Calculated properties

DFT (r2SCAN) predicts that the barium iridium boride BaIr2B2 (space group I4/mmm) has a cell parameter a of 3.943 angstrom and a c-axis length of 11.45 angstrom. When it is measured, a = 3.935 Å.

DFT (r2SCAN) gives a Sb atom occupying a Si lattice site (site 5 of 5) in Nb3Si5C8 (space group P3m1) (dopant: Sb, 6.67%) a cell parameter a of 3.197 angstrom, a c-axis length of 21.80 angstrom, a mean dopant-site bond length (CN = 4) of 2.209 angstrom and a per-atom volume change ΔV/V_0 of 1.901 %.

DFT-PBEsol gives an As atom occupying an O lattice site in yttrium vanadium oxide YVO4 (space group I4_1/amd) (1 in every 24 substituted) a cell parameter a of 7.197 angstrom, a c-axis length of 6.300 angstrom, a mean distance between the dopant and the closest atom of 2.196 angstrom and a per-atom volume change ΔV/V_0 of 3.369 %.

DFT-PBEsol predicts that a Co atom occupying a Mn lattice site (next to 2 Fe and 6 Mn) in Mn-Fe compound Mn3Fe4 (space group Fmm2) (dopant: Co, 8.33%) (remark: doubtful) has a cell parameter a of 2.764 angstrom, a lattice constant b of 3.929 angstrom, a c-axis length of 27.79 angstrom, a mean dopant-site bond length (CN = 8) of 2.410 angstrom and a per-atom volume change ΔV/V_0 of 0.722 %.

DFT (r2SCAN) gives Ba2TlPCl2 (space group P-6m2) a cell parameter a of 4.497 angstrom, a c-axis length of 11.94 angstrom, a volumetric mass density of 4.614 g/cm3, a mean distance to the closest neighbouring atom of 3.214 angstrom and a shortest nearest-neighbor distance of 3.161 angstrom.

DFT-PBEsol predicts that the europium gold arsenide EuAuAs (space group P6_3/mmc) has a cell parameter a of 4.417 angstrom and a c-axis length of 7.997 angstrom. Experimentally, EuAuAs (P63/mmc) has a = 4.445, c = 8.285 Å.

DFT (r2SCAN) predicts that a Pt atom occupying an In lattice site in CsCl-type PdIn (1 in every 16 substituted) has a cell parameter a of 3.257 angstrom, a mean dopant-site bond length (CN = 8) of 2.886 angstrom and a per-atom volume change ΔV/V_0 of -0.841 %.

DFT (r2SCAN) gives a Cu atom occupying a Pb lattice site in pyrite-type PbO2 (1 in every 8 substituted) a cell parameter a of 5.294 angstrom, a mean dopant-site bond length (CN = 6) of 2.010 angstrom and a per-atom volume change ΔV/V_0 of -3.988 %.

DFT (r2SCAN) gives Cd substituting for Al (next to 4 Pt) in Pt2CuAl3 (space group P-4m2) (1 in 12) a cell parameter a of 4.190 angstrom, a c-axis length of 11.64 angstrom, a mean dopant-site bond length (CN = 4) of 2.680 angstrom and a per-atom volume change ΔV/V_0 of 1.620 %.

DFT (r2SCAN) predicts that a Pd atom occupying a Pt lattice site (site 1 of 5) in Pt-In-Sn compound Pt12InSn3 (space group P4/mmm) (1 in every 24 substituted) has a cell parameter a of 4.020 angstrom, a c-axis length of 16.09 angstrom, a mean dopant-site bond length (CN = 12) of 2.846 angstrom and a per-atom volume change ΔV/V_0 of -0.053 %.

DFT (r2SCAN) predicts that a C atom occupying a N lattice site (site 1 of 4) in zirconium titanium nitride ZrTi6N7 (space group I4/mmm) (dopant: C, 14.3%) has a cell parameter a of 3.052 angstrom, a c-axis length of 30.14 angstrom, a mean dopant-site bond length (CN = 6) of 2.128 angstrom and a per-atom volume change ΔV/V_0 of 0.947 %.

DFT (r2SCAN) gives a Fe atom occupying a Mn lattice site in LaMnSiN (space group P4/nmm) (1 in every 8 substituted) a cell parameter a of 3.829 angstrom, a c-axis length of 8.661 angstrom, a mean dopant-site bond length (CN = 4) of 2.364 angstrom and a per-atom volume change ΔV/V_0 of -0.400 %.

DFT-PBEsol predicts that a (10-10)-cut slab of molybdenum vanadium carbide MoVC2 (slab thickness of about 10 Å) has a cell parameter a of 2.867 angstrom, a lattice constant b of 5.458 angstrom, a mean distance to the closest neighbouring atom of 2.066 angstrom and a vertical distance between the top and bottom atoms of 8.524 angstrom.

DFT (r2SCAN) predicts that a Br atom occupying a Se lattice site (next to 4 Cd) in Cd7HgS6Se2 (space group P3m1) (1 in every 6 substituted) has a cell parameter a of 4.222 angstrom, a c-axis length of 27.62 angstrom, a mean dopant-site bond length (CN = 4) of 2.884 angstrom and a per-atom volume change ΔV/V_0 of 1.294 %.

DFT (r2SCAN) predicts that V substituting for Hf in SrHfO3 (space group R-3c) (1 in 6) has a cell parameter a of 5.751 angstrom, a c-axis length of 13.96 angstrom, a mean dopant-site bond length (CN = 6) of 1.957 angstrom and a per-atom volume change ΔV/V_0 of -2.724 %.

DFT (r2SCAN) predicts that a B atom occupying a Zn lattice site in cadmium mercury zinc telluride CdHg2ZnTe4 (space group P-42m) (1 in every 4 substituted) has a cell parameter a of 6.412 angstrom, a c-axis length of 6.436 angstrom, a mean dopant-site bond length (CN = 4) of 2.344 angstrom and a per-atom volume change ΔV/V_0 of -1.397 %.

DFT (r2SCAN) gives Pb substituting for In in TaNbIn (space group I4mm) (1 in 9) a cell parameter a of 3.504 angstrom, a c-axis length of 9.435 angstrom, a mean dopant-site bond length (CN = 10) of 3.015 angstrom and a per-atom volume change ΔV/V_0 of 0.373 %.

DFT (r2SCAN) predicts that the titanium tungsten silicide Ti3WSi4 (space group Pmmm) has a cell parameter a of 3.516 angstrom, a lattice constant b of 4.384 angstrom, a c-axis length of 7.491 angstrom, a volumetric mass density of 6.326 g/cm3, a mean distance to the closest neighbouring atom of 2.565 angstrom and a mean bond length at the W site for 12-fold coordination of 2.754 angstrom.

DFT (r2SCAN) predicts that Mg15ReC24 (space group Cm) has a cell parameter a of 10.51 angstrom, a lattice constant b of 14.71 angstrom and a c-axis length of 8.308 angstrom.

DFT-PBEsol gives CaAuBi2 (space group I4/mmm) a cell parameter a of 4.689 angstrom, a c-axis length of 18.81 angstrom, a volumetric mass density of 10.52 g/cm3, a mean distance to the closest neighbouring atom of 3.112 angstrom and a shortest nearest-neighbor distance of 2.986 angstrom.

DFT (r2SCAN) gives the Mg-Pd-In compound Mg2Pd9In (space group P4/mmm) a cell parameter a of 3.978 angstrom and a c-axis length of 11.73 angstrom.

DFT (r2SCAN) predicts that the W-Mo-Ir-Cu compound W5MoIr5Cu (space group Pm) has a cell parameter a of 5.556 angstrom, a lattice constant b of 4.436 angstrom and a c-axis length of 7.297 angstrom.

DFT-PBEsol predicts that the Sc-Pd-Ni compound ScPd2Ni (space group P4/mmm) has a cell parameter a of 3.905 angstrom and a c-axis length of 3.758 angstrom.

DFT (r2SCAN) gives Ga4Al4N7P (space group Pm) a cell parameter a of 5.603 angstrom, a lattice constant b of 3.234 angstrom and a c-axis length of 10.54 angstrom.